First-principles data

PBE0 run on Al2 Ga2 Lu1 O12 Sc3 in No. 146 finished: calculated E_gap = 6.8 eV
PBE+D3 run on Ge1 O6 Si2 in No. 5, neutral interstitial silicon, 36-atom cell, chemical potentials of the pure elements (remark: doubtful: it includes the strain energy of another functional's geometry) finished: formation energy = 2.0 eV
LDA run on TiNb2Al9 in C2/m, (100) surface, 13.6 Å film finished: N(E) within ~0.2 eV of EF = 0.518 states/eV per atom
r2SCAN run on Cr3Te4 in C2/m, (001) surface, 18.4 Å film finished: electron work function = 5.0 eV; vs experimental value: Cr3Te4 (C2/m): work function 5.49 eV (film, 7 nm, synchrotron photoemission)
TPSS run on Cu1 Sb1 Sr1 in No. 194 finished: N(E) within ~0.4 eV of EF = 0.137 states/eV per atom
PBE+D3(BJ) run on β-V2O5 in P21/m finished: average interlayer spacing = 7.270 Å
PBE+D3(BJ) run on Nb1 O2 S2 Ta1 in No. 8, freestanding sheet, 2-layer-thick film finished: electron work function = 6.1 eV
HSEsol run on CuPt-ordered InGaAs2 in R3m, (11-20) surface, 4.2 Å film finished: calculated E_gap = 2.2 eV; vs experimental value: Ga0.5In0.5As (alloy): band gap 0.8 eV (polycrystal, 100 K, direct, n = 5e16 to 2.5e18 cm-3, photoconductivity)